Simulation summary

1. Mg2Sb (Fm-3m): LDA volume 27.7 Å³ per atom
2. SrSc2B2O7 (R32): r2SCAN volume 16.6 Å³ per atom
3. Nb4C3N (P-6m2): PET-OMat-S (machine-learned potential) volume 11.6 Å³ per atom
4. W2NbGe2Si4 (C2/m): PBEsol volume 14.2 Å³ per atom
5. Hf2TiVO8 (C2/m), biaxial ε∥ = -1.6%, (001) plane: PET-OMat-S (machine-learned potential) volume 11.5 Å³ per atom
6. C3Si7 (I-4m2): PET-OMat-S (machine-learned potential) volume 14.8 Å³ per atom
7. Ga8P3As5 (P2), -2.25% uniaxial strain along [100]: PBEsol volume 21.4 Å³ per atom
8. SnO2 (P6_222): PET-OMat-S (machine-learned potential) volume 23.1 Å³ per atom; vs lab value: SnO2 (P42/mnm): volume 11.92 Å³/atom (diffraction)
9. TiIr3O8 (C2/m), +1.2% uniaxial deformation along [010]: PBEsol volume 10.6 Å³ per atom
10. Zn2SnO4 (Pbam): RPBE volume 12.5 Å³ per atom
11. CoNiB (Fmmm): SCAN (remark: doubtful) volume 8.5 Å³ per atom
12. Cd7SnS4Se4 (Cmmm): MACE-MPA-0 (machine-learned potential) volume 22.7 Å³ per atom